Compound & Symmetry & Functional & Result & measured \\
\hline
In2Al3PAs4 & I-4m2 & PET-OMAD-S (machine-learned potential) & volume 24.3 Å³ per atom & - \\
trigonal HgCd$_{3}$Se$_{2}$Te$_{2}$ & P3m1, trigonal & r2SCAN & volume 32.0 Å³ per atom & - \\
tetragonal PdMo$_{2}$Ti$_{3}$ & P4/mmm, tetragonal & r2SCAN & density 7.800 g/cm³; mean distance to the nearest neighbour 2.708 Å; lattice constant a 3.169 Å; lattice constant c 9.369 Å; mean distance from the Ti site to its 14 nearest neighbours 2.912 Å & - \\
rock-salt ZrN & Fm-3m & PBEsol & electron-phonon coupling constant λ 0.689; electrons' mean free path at 300 K 6.039 nm & electron–phonon coupling constant 0.627 (by McMillan's formula from the critical temperature) \\